[BLYP] alpha-Bi2O2(SeO3) in Aem2: a = 11.999 angstrom, length of lattice vector b = 17.090 angstrom, cell length c = 5.647 angstrom; vs experiment: a = 11.425, b = 16.244, c = 5.487 Å (293 K, diffraction, on the paper's own axes)